DFT results

half-Heusler MgLiP in F-43m, cubic / HSE06 hybrid DFT / theoretical smallest direct gap: 3.30 eV
K2Ti4O9 in C2/m / HSE06 hybrid DFT / theoretical band gap: 4.82 eV [experiment: band gap 3.54 eV (optical absorption edge)]
Au3AcBa2Si3 in P63/mmc, hexagonal / r²SCAN+rVV10 / max. eigenvalue of the ωp tensor: 4.70 eV / plasma frequency spread Δωp (max − min): 4.11 eV
ZnHgGeSe4 in I-4, tetragonal / HSE06 hybrid DFT / theoretical band gap: 1.61 eV
GaGeSe in R-3m, rhombohedral / an optimally tuned hybrid (PBE-based, with a spin-orbit correction) / theoretical difference between the minimum direct gap and the fundamental gap with the optimally tuned hybrid functional: 0.00 eV
Cd8Ag5Pd3 in Pmm2, orthorhombic / r²SCAN, from the optical spectrum / Drude plasma frequency: 7.74 eV
Mg4O3(CN2) in R-3m / r2SCAN meta-GGA / E_f: -2.05 eV per atom
PdLi3H4 in Pm-3m, cubic / r2SCAN meta-GGA / E_f: -0.42 eV per atom
Ba2Ca2Ni3C5 in C2/m / r2SCAN meta-GGA / crystallographic density Dx: 4.55 g/cm^3 / formation energy with respect to competing phases: 9 meV/atom / atomisation energy per atom: 5.23 eV per atom / DOS(EF): 0.16 per eV per atom
AlVO4 in C2/m / r²SCAN+rVV10 / total (electronic + ionic) dielectric constant: 19.7
DySCl in Pmmn, orthorhombic / r2SCAN meta-GGA / ε_inf: 4.19
La2O2Te in I4/mmm, tetragonal, temperature: 300, bands: hse06, carriers: holes, doping: 19 / strained cells' stresses (r²SCAN) / longitudinal modulus CL as entered in AMSET: 119 GPa
cristobalite-like BPO4 / HSE06 hybrid DFT / theoretical smallest direct gap: 9.63 eV / crystallographic density Dx: 2.73 g/cm^3 / formation energy with respect to competing phases: -199 meV/atom [experiment: density 2.81 g/cm³]
SrCaTl6 in P4/mmm / r2SCAN meta-GGA / total magnetic moment per atom: 0.00 Bohr magnetons per atom
ReO3 in I41/amd / r2SCAN meta-GGA / theoretical band gap: 0.00 eV [experiment: ReO3 (Pm-3m): band gap 0 eV (metallic, no gap)]
Au2PdLi2 in R-3m, rhombohedral / r2SCAN meta-GGA / E_f: -0.36 eV per atom
UTeO5 in Ama2, orthorhombic / r²SCAN+rVV10 / total magnetic moment per atom: 0.00 Bohr magnetons per atom
LiIO3 in P63, hexagonal / HSE06 hybrid DFT / theoretical band gap: 5.10 eV [experiment: band gap 4.37 eV (298 K)]
NO2PF6 in C2/m, monoclinic / optB86b-vdW / cell volume per atom: 11.9 A^3/atom
AlWB MAB phase / PBEsol, at 300 K with vibrations / finite-temperature volume V at 300 K (DFT-PBEsol, vibrations included): 11.59 A^3/atom
beta-GaO2H in Pmn21, orthorhombic / r²SCAN, static, by perturbation theory / static Kurtz–Perry coefficient dKP: 0.75 pm/V / static SHG coefficient d for parallel polarizations in the optimal direction: 1.09 pm/V
AuCl in Cmme, orthorhombic / r2SCAN meta-GGA / total magnetic moment per atom: 0.00 Bohr magnetons per atom
ScOCl in Pmmn, orthorhombic / G₀W₀@r²SCAN, before the exciton / theoretical Eg (G0W0, no excitonic correction): 7.33 eV
PdAsS in Pnma / r2SCAN meta-GGA / total magnetic moment per atom: 0.00 Bohr magnetons per atom